Simulation summary

rutile titania (+3% [001]/[100] shear strain) was studied in Buckingham (force field), where its elastic strain energy equals 3.491 meV atom⁻¹ and its shear stress τ equals 3.679 GPa.
nickel(II) oxide [P4/nmm] was studied in DFT-LDA, where its average volume per atom equals 9.4 A^3/atom. In the lab, NiO (Fm-3m) shows a volume of 9.11 Å³/atom (diffraction).